Calculated properties

## BiSb7Te12 (space group C2/m)
HSE06 hybrid DFT results
theoretical Eg: 0.5 eV

## Li2ZnF4 (space group P4122)
r2SCAN meta-GGA results
self-trapping energy EST of a hole: 1.58 eV
self-trapped hole level depth: 3.44 eV
energy barrier for small-polaron hopping of holes: 0.51 eV

## BaNi4O8 (space group R-3m)
r²SCAN+U results
modulus of rigidity: 46 GPa
elastic modulus: 119 GPa

## CuBS2 (space group I-42d)
an optimally tuned hybrid with spin-orbit coupling results
theoretical Eg: 2.9 eV
measured: optical gap = 3.61 eV (at an unstated temperature, by diffuse reflectance, on a powder)

## TiMoC2 (space group R-3m), neutral C vacancy (VC)
r2SCAN meta-GGA results
net moment change per monovacancy (ΔM_vac): 0.00 μB

## YPt5Si(112) surface (space group P4/mmm)
r2SCAN meta-GGA results
work function φ: 4.8 eV

## Ti2CN (space group R-3m)
r2SCAN meta-GGA results
bulk elastic modulus: 281 GPa

## SrLaAuS3 (space group Cmcm)
G0W0 with spin-orbit coupling results
theoretical Eg: 2.6 eV

## Y2CSe (space group P63/mmc)
r²SCAN+rVV10 results
heat of formation: -1.4 eV/atom

## Sc7Al8WF48 (space group R-3)
r2SCAN meta-GGA results
remark: the magnetic order is undecided
maximum local moment m_max: 1.49 μB
magnetization: 0.04 T
energy gain of the FM state over the most stable alternative spin configuration: 0.0 meV per magnetic atom

## Eu3SnO (space group Pm-3m)
r2SCAN meta-GGA results
heat of formation: -1.7 eV/atom

## CaTeO4 (space group Pbcn)
r²SCAN+rVV10 results
volume per atom: 14 A^3/atom
measured: CaTeO4 (Pna21): volume = 16.87 Å³/atom (293 K, diffraction)

## ThPt2Zn4(110) surface (space group I4/mmm)
r2SCAN meta-GGA results
surface energy γ: 1.1 J/m²

## Tl3NbTe4 (space group I-43m)
r²SCAN+rVV10 results
density ρ: 7.10 g/cm^3
formation energy with respect to competing phases: 30 meV/atom
energy of cohesion: 3.34 eV/atom

## NaGeSbTe3 (space group P3m1)
the study of doping limits (r²SCAN+rVV10, against HSE06's band edges) results
n-type doping limit below the conduction band minimum: 0.87 eV
p-type doping limit above the VBM: 0.32 eV

## Ca2Pt7ZnP3 (space group I-4m2), (001) surface
r2SCAN meta-GGA results
surface energy γ: 1.4 J/m²

## CsHgHF6 (space group Cm)
r2SCAN meta-GGA results
theoretical Eg: 0.8 eV

## Sc11Ni4Cu9 (space group P4/mmm)
r²SCAN+rVV10 results
magnetization M: 0.0 μ_B/atom

## Bi2OSe2 (space group P4/nmm)
HSE06 hybrid DFT results
theoretical minimum direct band gap: 1.11 eV

## TlCaBr3 (space group Pnma)
HSE06 hybrid DFT results
theoretical Eg: 4.8 eV

## LaY15Au16 (space group Fm-3m)
r2SCAN meta-GGA results
heat of formation: -0.9 eV/atom

## Zn2As2O7 (space group C2/c)
r²SCAN+U, scaled to measurement results
Mn²⁺ luminescence energy from r2SCAN+U: 1.79 eV

## TiIr3Al2 (space group P-3m1)
r2SCAN meta-GGA results
remark: the magnetic order is undecided
magnetization M: 0.2 μ_B/atom

## Ni5GeAs (space group P6_3cm)
r2SCAN meta-GGA results
magnetization M: 0.0 μ_B/atom

## La3MnGaSe7 (space group P6_3)
r²SCAN+rVV10 results
volume per atom: 26 A^3/atom
measured: volume = 25.68 Å³/atom (293 K, diffraction)

## Zr4AlC3 (space group P63/mmc), dilute Ba solute
r2SCAN meta-GGA results
enthalpy of solution of Ba: 1.73 eV
solution enthalpy ΔH_sol of Ba at the solid solubility limit: 1.73 eV
Ba solute misfit volume ΔV: 9.5 Å3

## Ba3Bi2MgO9 (space group P63/mmc)
r²SCAN+rVV10 results
density ρ: 7.32 g/cm^3
formation energy with respect to competing phases: 37 meV/atom
energy of cohesion: 4.84 eV/atom

## Y3Co3Cu(100) surface (space group Cmcm), slab: large
r2SCAN meta-GGA results
r2SCAN Ead(H2O): -1.19 eV
r2SCAN Ead(NH3): -1.01 eV
H2O adsorption energy minus NH3 adsorption energy with the r2SCAN meta-GGA functional: -0.179 eV

## Ni7Pd(110) surface (space group Fm-3m)
r2SCAN meta-GGA results
work function φ: 4.5 eV

## Li16Mn7HfTe8O48 (space group R3)
r²SCAN+U results
maximum local moment m_max: 2.64 μB
magnetization: 0.32 T
energy gain of the FM state over the most stable alternative spin configuration: 2 meV per magnetic atom

## Zn2SeS (space group P-4m2)
G₀W₀@r²SCAN results
theoretical G0W0 band gap: 3.13 eV

## RbLuZnS3 (space group Cmcm)
r²SCAN+rVV10 results
heat of formation: -1.7 eV/atom